Calculated properties

| Crystal | Space group | Case | Method | Remark | Result | expt. |
|---|---|---|---|---|---|---|
| tetragonal CoF2 (001) | P42/mnm | 4.8 Å thick layer | PBEsol | - | mean distance to the nearest neighbour 1.891 Å; distance between the film's outermost nuclei 3.121 Å; shortest distance between two atoms 1.868 Å | - |
| PtNiSi2 | - | (010) film, about 12 Å thick (on the ordered crystal's own axes), with Co for the outermost Pt | PBEsol | - | work function 4.73 eV | - |
| GeSi3 | P3m1 | As substituting for Ge, 11.1% As | PBE | - | lattice constant a 3.900 Å; lattice constant c 6.421 Å; mean distance from the doped site to its 4 nearest neighbours 2.445 Å; change in volume per atom -0.039 % | - |
| hexagonal ZrMoS4 | P-6m2 | - | MS2 | - | density of states within about 0.4 eV of the Fermi level 0.165 states/eV per atom | - |
| AgLiS | Cmcm | (100) surface, 9.0 Å film | PBE | - | ionization energy 5.32 eV | - |
| SnGeO4 | Pmn21 | (100) surface, 9.3 Å film | SCAN | - | electron affinity 6.29 eV | - |
| rhombohedral BAlSb2 (11-20) | R3m | 8.1 Å thick layer | PBE+D4 | doubtful: it includes the strain energy of another functional's geometry | surface energy 0.68 J/m2 | - |
| orthorhombic ordered Hf0.5Ti0.5Ge | Amm2 | Zr on the Hf site (Zr_Hf), x_Zr = 25% | PBE+SOC | - | density of states within about 0.4 eV of the Fermi level 0.508 states/eV per atom | - |
| orthorhombic ordered In0.8Ga0.2As (100) | Imm2 | 8.6 Å thick layer | PBEsol+D3 | - | calculated band gap 0.90 eV | In0.8Ga0.2As (alloy, zinc blende, F-43m): band gap 0.56 eV (film, 77 K, photoluminescence) |
| α-quartz SiO2 | P3221 | (0001) surface, 7.3 Å film | PET-OMat-S (machine-learned potential) | - | surface energy 2.24 J/m2 | SiO2 (quartz, P3121): mean surface energy 0.78 J/m² (powder) |
| tetragonal ZrTi2N3 (110) | I4/mmm | 8.7 Å thick layer | LDA | doubtful: it includes the strain energy of another functional's geometry | surface energy 1.69 J/m2 | - |
| C | - | sheet | PBEsol | - | work function 4.31 eV | - |
| monoclinic ordered Ge0.5Si2.5N4 | Pm | Al on the Si site (Al_Si) (site 4 of 5), on 1 of 10 sublattice sites | PBEsol | - | substitution energy 1.68 eV | - |
| trigonal GaAl2PSb2 | P3m1 | - | PET-OMat-S+D3(BJ) (machine-learned potential) | - | shear modulus (Hill average) 31.48 GPa; Young's modulus (Hill average) 80.32 GPa; elastic constant C11 106.9 GPa; elastic constant C12 39.31 GPa; elastic constant C13 31.06 GPa; elastic constant C33 121.0 GPa | - |
| Pt2Mo-type VNi2 (001) | - | 15.0 Å thick layer | r2SCAN+rVV10 | - | density of states within about 0.2 eV of the Fermi level 1.056 states/eV per atom | - |
| orthorhombic Ba2SrHf2TiO9 | Cmmm | - | PBE | - | formation energy -3.22 eV/atom | - |